formula & symmetry & theory & remark & formation energy from the elements [eV per atom] & expt. \\
\hline
Al$_7$Ag$_5$Sr & Imm2 & vdW-DF-cx & doubtful: it includes the strain energy of another functional's geometry & -0.18 & - \\
In$_3$Rh$_2$La$_2$ & C2/m & N12 & doubtful: it includes the strain energy of another functional's geometry & -0.68 & - \\
Pd$_3$Pt$_{12}$V & P4/mmm & PET-OMat-S (machine-learned potential) & - & -0.17 & - \\
Zn$_5$ZrMg$_4$ & P4/mmm & DFT (r2SCAN) & - & -0.13 & - \\
Pt2NiAl3 & R3m & PET-OMat-S (machine-learned potential) & - & -0.67 & - \\
Mo$_2$W$_2$TiTa & I4/mmm & DFT-PBEsol & - & -0.13 & - \\
AuNb$_2$Ta$_3$ & Cmmm & MS-PBEl & doubtful: it includes the strain energy of another functional's geometry & -0.09 & - \\
Zn$_2$HfSc & P4/mmm & r2SCAN+SOC & doubtful: it includes the strain energy of another functional's geometry & -0.32 & - \\
Sc$_4$Y & I4/m & hybrid DFT (HSE06) & doubtful: it includes the strain energy of another functional's geometry & 0.10 & - \\
Pd$_{11}$V & Cmmm & r2SCAN+SOC & doubtful: it includes the strain energy of another functional's geometry & -0.14 & - \\
MnTi$_3$O$_8$ & Cm & hybrid DFT (HSE06) & - & -2.79 & - \\
SmOBr & P4/nmm & DFT-PBEsol & - & -2.74 & formation enthalpy = -941.3 kJ/mol (with estimated heat capacities, at 298 K, by Knudsen effusion) \\